HfZrS3Te (Cm) by vdW-DF2 -> heat of formation -1.54 eV/atom
tetragonal Ni2PtCo (P4/mmm) by MACE-MPA-0 (machine-learned potential) -> single-crystal elastic constant C44 136.3 GPa, ν_H 0.288, polycrystalline longitudinal elastic wave velocity v_l 5.306 km s⁻¹, S-wave velocity of the polycrystalline material 2.894 km s⁻¹, Debye temperature from elastic constants 416.2 K
tetragonal NiAuIn4 (P4/mmm) by SevenNet-0 (machine-learned potential) -> average volume per atom 22.2 Å³/atom
orthorhombic GeSi5 (Imm2) by HSE06 -> calculated minimum direct band gap 1.690 eV
1T-SnSe2 (P-3m1) by HSE06+D3 -> calculated minimum direct band gap 1.929 eV [lab value: smallest direct gap 1.62 eV (CdI2 type, single crystal, 300 K, forbidden direct transitions, optical absorption edge)]
trigonal Sn4Zn2S3Se3 (P3m1) by HSE06 -> calculated band gap 0.87 eV
triclinic In2AlGaSe6 (P1) by PBEsol (remark: doubtful) -> mean high-frequency relative permittivity 7.928, n_∞ (orientational average) 2.816
monoclinic Ta2Nb3W (Cm) by optPBE-vdW -> heat of formation -0.02 eV/atom
Mg2Zn4Se5Te (P3m1) by PBEsol -> heat of formation -0.78 eV/atom
orthorhombic NbTaV (Imma), sheared by +3% between the [100] and [001] axes by HSE06 -> lowest optical phonon frequency at Γ (imaginary shown as negative) 101.2 cm⁻¹
tetragonal GdSnO (P4/nmm) by r2SCAN -> heat of formation -2.30 eV/atom
orthorhombic BaAg2SnS4 (I222), under uniaxial strain of -3.6% in the [010] direction by MACE-MPA-0 (machine-learned potential) (remark: without LO-TO splitting) -> highest phonon wavenumber at q = 0 (without LO–TO splitting) 325 cm⁻¹
ScRhAg2 (I4/mmm) by r2SCAN -> intrinsic resistivity at 300 K 12.6 uOhm cm
monoclinic CaZn2Ga2N4 (Cm) by PET-OMat-S (machine-learned potential) -> arithmetic mean of the Voigt and Reuss shear moduli 48.16 GPa, VRH-averaged elastic modulus E 127.4 GPa, ν_H 0.322, polycrystalline longitudinal elastic wave velocity v_l 5.856 km s⁻¹, S-wave velocity of the polycrystalline material 2.998 km s⁻¹, Debye temperature from elastic constants 429.6 K
V4SiC2S (P-6m2) by rSCAN -> density of states within about 0.2 eV of the Fermi energy 0.590 states/eV per atom
orthorhombic NbMoSi (Fmmm) by HSE06 -> calculated band gap 0.00 eV
wurtzite zinc monoxide (P63mc), under uniaxial strain of -1% in the [11-20] direction by PBEsol -> average volume per atom 11.7 Å³/atom [lab value: unstrained ZnO (P63mc): volume 11.80 Å³/atom (diffraction)]
rhombohedral MnHgSe2 (R-3m) by MACE-MPA-0 (machine-learned potential) (remark: without LO-TO splitting) -> highest phonon wavenumber at q = 0 (without LO–TO splitting) 266 cm⁻¹
triclinic Cs2InBiIBr5 (P1) by MS-B86bl (remark: doubtful: it includes the strain energy of another functional's geometry) -> heat of formation -1.13 eV/atom
monoclinic barium bismuth oxide (C2/m), (001)-plane biaxial strain: +2% by MS-PBEl (remark: doubtful: the gap is so narrow that the bands may be crossed or inverted) -> calculated minimum direct band gap 1.112 eV
ZrTaVSi6 (P2) by r2SCAN -> heat of formation -0.43 eV/atom
tetragonal NaCuO (I4/mmm) by PET-OMAD-S (machine-learned potential) -> mean phonon thermal conductivity κ_ph at a temperature of 300 K 3.636 W/m-K, in-plane (⊥ c) lattice thermal conductivity at 300 K 3.838 W/m-K, κ_L along the c axis at 300 K 3.232 W/m-K, isotopically pure lattice thermal conductivity κ_pure at 300 K, averaged over x, y and z 3.657 W/m-K
monoclinic Ge4SSe2Te (C2/m) by HISS -> calculated band gap 0.58 eV
cubic MgLa2Al (Fm-3m) by AM05 -> average volume per atom 28.2 Å³/atom